Simulation summary

wurtzite beryllium sulphide, (21-30) facet
functional: r²SCAN+rVV10
surface energy per unit area: 0.8 J/m^2

KF (Fm-3m)
functional: DFT (PBEsol)
V/N: 19 Å3/atom
observed: volume = 19.11 Å³/atom (diffraction)

HfTa (No. 65), (021) facet
functional: r2SCAN meta-GGA
surface energy per unit area: 1.9 J/m^2

PbSbF7 (P-1), ion: F, by: vacancy, directions: 1
functional: r²SCAN (on a learned potential's structures, which DFT didn't relax again where its forces were small, with any size correction from that potential's own relaxations)
remark: here with no correction for the supercell's size
diffusion barrier of fluorine vacancies along the easiest route: 0.16 eV